Calculated properties

ScGa2Al3N6 [C2/m, No. 12] / PBEsol / shear sound speed (polycrystalline): 5.627 km/s / Θ_D (elastic): 885.0 K
Li2HOCl [Pnma, No. 62] / PBE / average volume per atom: 15 Å^3/atom
Na4AuCuP2 [C2/m, No. 12] / SevenNet-0 (machine-learned potential) / shear modulus (VRH average): 14.58 GPa / E_Hill: 38.65 GPa
GeSnO4 [Pmmm, No. 47] / PBEsol / ρ_calc: 6.485 g/cm³ / average nearest-neighbour interatomic distance: 1.953 Å / a-axis lattice constant: 3.060 Å / b: 6.512 Å / lattice constant c: 6.560 Å / average nearest-neighbor distance at the 6-coordinate Sn site: 2.027 Å
InSc3Al2N6 [P3m1, No. 156] / PET-MAD-S 1.6 (machine-learned potential) / formation energy per atom: -1.4 eV atom⁻¹
Si3Ge5 [P-43m], +0.5% biaxial strain in the (001) plane / PBE / lowest zone-center optical phonon frequency (negative if imaginary): 86.93 cm⁻¹
W3Mo5N8 [P-3m1, No. 164], external pressure of 6 GPa / r2SCAN / a-axis lattice constant: 2.835 Å / lattice constant c: 22.86 Å / ρ_calc: 11.94 g/cm³ / average nearest-neighbour interatomic distance: 2.148 Å / minimum first-shell coordination distance d_min of Mo: 2.136 Å / maximum distance from Mo to its first-shell neighbors: 2.239 Å
Ge7C [C2/m, No. 12], biaxial ε_∥ = +0.75%, (001) plane / PBEsol / electronic DOS in a window of about ±0.4 eV centered on the Fermi energy: 0.124 states/eV per atom / strain-induced change in total energy: 1.119 meV per atom / mean biaxial stress (tension positive): 1.260 GPa
zirconium germanate (ZrGeO4) [P-4m2, No. 115] / r2SCAN / average volume per atom: 11 Å^3/atom [experiment: ZrGeO4 (I41/a): volume 10.41 Å³/atom (diffraction)]
Fe4Co3Ni [Im-3m], +2% uniaxial strain along [111], other dimensions held / PET-OMat-S (machine-learned potential) / strain-induced change in total energy: 4.489 meV per atom / uniaxial stress (+ tensile, − compressive): 6.079 GPa
Ru2CoNi [P3m1] / r2SCAN / net magnetization: 0.6 Bohr magnetons per atom
Zr5WN6 [C2/m] / PBEsol / electronic DOS in a window of about ±0.4 eV centered on the Fermi energy: 0.370 states/eV per atom
Y2ZnSe4 [P3m1, No. 156], external pressure of 1.5 GPa / PBEsol / average volume per atom: 30 Å^3/atom
W3C [Pnma], on the lattice of Cr3C / PBEsol / electronic DOS in a window of about ±0.4 eV centered on the Fermi energy: 0.376 states/eV per atom
Ga4NP2As [Amm2, No. 38], external pressure of 8 GPa / RPBE / calculated bandgap energy: 0.0 eV
MoGeSi [P21/m], +1% uniaxial strain along [100] / PBE / average volume per atom: 15 Å^3/atom